First-principles data

## CoP2O7 [No. 14]
PBEsol+DMFT at 600 K with no U on the anions results
remark: as a metal, which may be false
DMFT-calculated visible light transmission (VLT) through a 10 nm metal layer: 62 %
∫σ_DMFT(ω)dω/∫σ_band(ω)dω for ħω below 0.5 eV: 55 %
DMFT-calculated solar-weighted absorptance of the optically smooth metal: 76 %
DMFT absorption coefficient at 633 nm: 24.5 per μm
DMFT reflectance at 633 nm: 25 %
energy gap of the paramagnetic state in the DFT+DMFT calculation of optical properties: 0.0 eV

## Ga5Mn2Sc [No. 139]
r²SCAN+DMFT at 600 K with a fixed double counting results
DMFT-calculated visible light transmission (VLT) through a 10 nm metal layer: 15 %
paramagnetic gap from the DMFT optics calculation: 0.0 eV
∫σ_DMFT(ω)dω/∫σ_band(ω)dω for ħω below 0.5 eV: 78 %
DMFT absorption coefficient at 5000 nm: 24.7 per μm
DMFT reflectance at 5000 nm: 82 %
DMFT solar absorptance of a flat surface: 37.8 %

## Ir2Fe [No. 71]
r²SCAN+DMFT at 600 K with a fixed double counting results
DMFT-calculated visible light transmission (VLT) through a 10 nm metal layer: 11 %
paramagnetic gap from the DMFT optics calculation: 0.0 eV
∫σ_DMFT(ω)dω/∫σ_band(ω)dω for ħω below 0.5 eV: 78 %
DMFT absorption coefficient at 5000 nm: 64.6 per μm
DMFT reflectance at 5000 nm: 95 %
DMFT solar absorptance of a flat surface: 23.4 %

## MAB phase Mn2AlB2 [Cmmm]
r²SCAN+DMFT at 600 K with a fixed double counting results
DMFT-calculated visible light transmission (VLT) through a 10 nm metal layer: 33 %
paramagnetic gap from the DMFT optics calculation: 0.0 eV
∫σ_DMFT(ω)dω/∫σ_band(ω)dω for ħω below 0.5 eV: 89 %
DMFT absorption coefficient at 5000 nm: 18.4 per μm
DMFT reflectance at 5000 nm: 78 %
DMFT solar absorptance of a flat surface: 50.9 %
lab value: band gap 0 eV (metallic, no gap)